Computed values

SnSiO4 in C2; SevenNet-0 (machine-learned potential); cell volume per atom: 19.4 Å³/atom
delta′-niobium nitride in P6_3/mmc, hexagonal; PBE; cell volume per atom: 10.7 Å³/atom [experiment: volume 10.55 Å³/atom (diffraction)]
SiO2 in Pna21; BKS (force field) (remark: doubtful: it relaxed to a cell whose proportions differ from the given one's by over 8%); cell volume per atom: 14.9 Å³/atom [experiment: SiO2 (P3121): volume 12.58 Å³/atom (diffraction)]
Al3InGa2As6 in P1, triclinic; MACE-MPA-0 (machine-learned potential); cell volume per atom: 24.4 Å³/atom
Al3InO6 in Cm, monoclinic; PBE; cell volume per atom: 10.9 Å³/atom
gallium arsenide; PBE; cell volume per atom: 23.7 Å³/atom [experiment: volume 22.59 Å³/atom (diffraction)]
MgAl in R-3m, rhombohedral; PBE; cell volume per atom: 19.5 Å³/atom
GaAlP2 in R3m, rhombohedral; GFN1-xTB (tight binding); cell volume per atom: 21.9 Å³/atom